{"formula": "orthorhombic FeNiB2", "sg": "Amm2", "case": "(010) surface, film 5.6 angstroms in thickness", "xc": "BLYP", "magnetic moment per atom [μ_B/atom]": 0.2}
{"formula": "cubic FeCo", "sg": "Pm-3m", "lab value": "saturation moment per atom 2.5 μB (0 K)", "xc": "GGA-PBE", "magnetic moment per atom [μ_B/atom]": 2.2}
{"formula": "hexagonal manganese bismuth", "sg": "P63/mmc", "case": "(11-20) surface, film 6.3 angstroms in thickness", "xc": "DFT-LDA", "magnetic moment per atom [μ_B/atom]": 1.7}
{"formula": "monoclinic CuFeCl4", "sg": "C2/m", "case": "isolated sheet, 2 monolayers", "xc": "DFT-LDA", "magnetic moment per atom [μ_B/atom]": 0.8}
{"formula": "monoclinic HfZr2VSe8", "sg": "C2/m", "case": "isolated sheet, 2 monolayers", "xc": "DFT-LDA", "magnetic moment per atom [μ_B/atom]": 0.1}
{"formula": "tetragonal YTiSi", "sg": "P4/nmm", "case": "(100) surface, film 10.1 angstroms in thickness", "xc": "GGA-PBE", "remark": "doubtful", "magnetic moment per atom [μ_B/atom]": 0.2}
{"formula": "gold", "case": "film, in (110) orientation,, ~9 Å thick, outermost Au replaced by Ni", "xc": "DFT-LDA", "magnetic moment per atom [μ_B/atom]": 0.2}
{"formula": "cubic cobalt", "sg": "Fm-3m", "lab value": "saturation moment per atom 1.7 μB (close-packed cubic)", "xc": "GGA-PBEsol", "magnetic moment per atom [μ_B/atom]": 1.7}
{"formula": "Mn2CoNiP2", "sg": "Pmn21", "case": "(100) surface, 5.1 Å film", "xc": "GGA-PBEsol", "magnetic moment per atom [μ_B/atom]": 1.0}
{"formula": "tetragonal Fe2PBr", "sg": "P4mm", "case": "isolated sheet, layer number N = 1", "xc": "DFT-LDA", "magnetic moment per atom [μ_B/atom]": 1.3}
{"formula": "rhombohedral chromium silicon telluride", "sg": "R-3", "lab value": "saturation moment per atom 0.6 μB (layered van der Waals honeycomb, single crystal, 2 K, isothermal magnetization)", "xc": "DFT-LDA", "magnetic moment per atom [μ_B/atom]": 0.6}
{"formula": "hexagonal MnRuAs", "sg": "P-62m", "lab value": "net moment 1.32 μB/atom (from the saturation magnetisation)", "xc": "r²SCAN", "magnetic moment per atom [μ_B/atom]": 1.4}
{"formula": "SrCo2As2", "sg": "I4/mmm", "case": "(101) surface, 7.5 Å film", "xc": "AM05", "magnetic moment per atom [μ_B/atom]": 0.0}
{"formula": "tetragonal CoAgAl2", "sg": "P4/mmm", "case": "(110) surface, film 8.1 angstroms in thickness", "xc": "r²SCAN", "magnetic moment per atom [μ_B/atom]": 0.2}
{"formula": "monoclinic HfVSe4", "sg": "C2/m", "case": "isolated sheet, layer number N = 1", "xc": "rev-vdW-DF2", "magnetic moment per atom [μ_B/atom]": 0.2}
{"formula": "L21 Ru2FeSn", "case": "(110) surface, film 4.3 angstroms in thickness", "xc": "GGA-PBEsol", "magnetic moment per atom [μ_B/atom]": 0.7}